Simulation summary

According to r2SCAN with spin-orbit coupling, chalcopyrite CdGeP2 (I-42d) (on the r2SCAN structure) (remark: by independent particles and with the shift to HSE06's gap, at long wavelengths) has a refractive index of 3.17 and a birefringence of 0.00757. When it is measured, the refractive index is 3.15 (chalcopyrite, at 10600 nm) and the size of the birefringence is 0.0135 (at 2100 nm, optically positive, prism). At the r2SCAN0 level, potassium vanadium oxide (KVO$_3$) (Pbcm, #57) (remark: of the electrons alone, at long wavelengths) shows a refractive index of 1.70 and a birefringence of 0.0674. In the lab, it shows a refractive index of 1.901 (at 589 nm, greatest principal value) and a size of the birefringence of 0.142.